When Co2GaGe (space group Fm-3m) is calculated with rev-vdW-DF2, the V/N is 12 Å3/atom. We ran PET-OMat-S (machine-learned potential) on ordered CeMnSi0.25Ge0.75 (space group I4mm) and found that its V/N is 19 Å3/atom. When La4AlGa3 (space group Cm) (-1% biaxial strain in the (001) plane) is calculated with DFT (PBEsol), the V/N is 27 Å3/atom. When K2CaH3F (space group Immm) (under biaxial strain of +0.5% in the (001) plane) is calculated with DFT (PBEsol), the V/N is 19 Å3/atom. When Ca4YScS6 (space group C2/m) is calculated with HSE06 hybrid DFT, the V/N is 21 Å3/atom. We ran HSE06 hybrid DFT on Cs2Cd2SPo2 (space group C2/m) and found that its V/N is 40 Å3/atom. When cubic magnesium germanide is calculated with r2SCAN meta-GGA, the V/N is 21 Å3/atom. When BiAsSe3 (space group R3m) (pressurized to 3 GPa) is calculated with r²SCAN+D3(BJ), the V/N is 24 Å3/atom. We ran PET-OMAD-S (machine-learned potential) on Li3HF2 (space group C2/c) and found that its V/N is 8 Å3/atom. When CdZn2Se2Te (space group P3m1) is calculated with DFT (PBEsol), the V/N is 26 Å3/atom. We ran DFT (PBEsol) on FeCo2Ga (space group Fm-3m) and found that its V/N is 11 Å3/atom. In the lab, it shows a volume of 11.80 Å³/atom (diffraction). We ran WC on barium carbonate (space group R3m) (under biaxial strain of -0.5% in the (0001) plane) and found that its V/N is 15 Å3/atom. In experiments on unstrained BaCO3 (Pnma), the volume is 15.23 Å³/atom (diffraction). We ran DFT (PBEsol) on ordered KNa0.5Li0.5Se (space group P-4m2) and found that its V/N is 26 Å3/atom. When Cd3Hg2Se5 (space group R3m) is calculated with optB88-vdW, the V/N is 30 Å3/atom. We ran HSE06 hybrid DFT on AgLi2LaP2 (space group P-3m1) and found that its V/N is 18 Å3/atom. When diamond-cubic germanium is calculated with DFT-LDA, the V/N is 22 Å3/atom. In experiments on Ge (Fd-3m), the volume is 22.63 Å³/atom (diffraction).